Within r²SCAN, of the electrons alone, at long wavelengths, Na12Sr2Ca(CN2)9 (space group P-3m1) is found to have a birefringence of 0.033 and a refractive index of 1.701.

MgTa2O6 (space group P42/mnm) was studied in r²SCAN, of the electrons alone, at long wavelengths, where its birefringence equals 0.098 and its refractive index equals 2.164. Experimentally, MgTa2O6 (P42/mnm) has a refractive index of 2.18 (along c, direct focusing in a polarizing microscope).

Within r²SCAN, of the electrons alone, at long wavelengths, monoclinic LiGaTi2O6 (space group Cm, monoclinic) is found to have a birefringence of 0.244 and a refractive index of 2.151.

Within r²SCAN+U, of the electrons alone, at long wavelengths, monoclinic Ca2CoVO6 (space group P21/c, monoclinic) is found to have a birefringence of 0.022 and a refractive index of 2.809.

orthorhombic MgBeSiO4 (space group Pnma, orthorhombic) was studied in r²SCAN, of the electrons alone, at long wavelengths, where its birefringence equals 0.017 and its refractive index equals 1.650.

monoclinic Ca7(CN2)3F8 (space group P21/m, monoclinic) was studied in r²SCANh, of the electrons alone, at long wavelengths, where its birefringence equals 0.239 and its refractive index equals 1.618.

rhombohedral GaO(OH) (gallium oxyhydroxide) (space group R3m, rhombohedral) was studied in r²SCAN, of the electrons alone, at long wavelengths, where its birefringence equals 0.043 and its refractive index equals 1.811. As measured, GaO(OH) (orthorhombic, Pnma) has a refractive index of 1.84 (single value).

Within r²SCANh, of the electrons alone, at long wavelengths, monoclinic La2Ti3O9 (space group P21/m, monoclinic) is found to have a birefringence of 0.107 and a refractive index of 2.300.

Within r²SCAN, of the electrons alone, at long wavelengths, LiBiS2 (space group I41/amd) is found to have a birefringence of 1.369 and a refractive index of 3.912.

Within HSE06, of the electrons alone, at long wavelengths, pyrochlore lead pyrotantalate (space group Fd-3m, cubic) is found to have a birefringence of 0.000 and a refractive index of 2.375.

Na2LiAgAu2Se3 (space group C2/m) was studied in r²SCANh, of the electrons alone, at long wavelengths, where its birefringence equals 0.473 and its refractive index equals 2.203.

Within PBE0, of the electrons alone, at long wavelengths, monoclinic LuCdF5 (space group Cc, monoclinic) is found to have a birefringence of 0.032 and a refractive index of 1.557.